Computed values

compound & symmetry & system & functional & remark & result & measured \\
\hline
Sr$_2$CaTi$_2$O$_7$ & I4mm, #107 & +1.5% strain along the [001] axis, no transverse cell relaxation & r2SCAN meta-GGA & - & theoretical smallest valence-to-conduction band gap at the same k-point 2.606 eV & - \\
anatase-type ZrO2 & I41/amd & -1.5% uniaxial strain along [001] & DFT (PBEsol) & - & total energy per atom referenced to zero strain 1.385 meV/atom; uniaxial normal stress (compression negative) -1.921 GPa & - \\
TaMoN & P4/nmm & +1.6% uniaxial strain along [100] & DFT (PBE) & - & electronic density of states near the Fermi level (within about 0.2 eV) 0.268 states/eV per atom; total energy per atom referenced to zero strain 4.165 meV/atom; uniaxial normal stress (compression negative) 6.689 GPa & - \\
lithium antimonide (Li$_3$Sb) & P4/mmm, #123 & - & AM05 & - & cell volume per atom 18 Å³ per atom & Li3Sb (Fm-3m): volume 17.75 Å³/atom (diffraction) \\
scandium monochloride (ScCl) & R$\bar{3}$m, #166 & - & r²SCAN+rVV10 & - & electronic density of states near the Fermi level (within about 0.2 eV) 1.553 states/eV per atom; ⟨v$_F$⟩ 1.148 10⁵ m/s & - \\
pyrite-type MgTe2 & Pa-3 & -0.75% biaxial strain in the (111) plane & DFT-LDA & without LO-TO splitting & top zone-centre optical mode 244 cm⁻¹ & - \\
GaAl$_5$As$_6$ & Cm, #8 & under uniaxial strain of -2% in the [100] direction & DFT-LDA & - & theoretical bandgap energy 1.0 eV & - \\
ZrSSe & P3m1, #156 & +2.4% strain along the [11$\bar{2}$0] axis, no transverse cell relaxation & PBE+D3(BJ) & - & theoretical smallest valence-to-conduction band gap at the same k-point 1.081 eV & - \\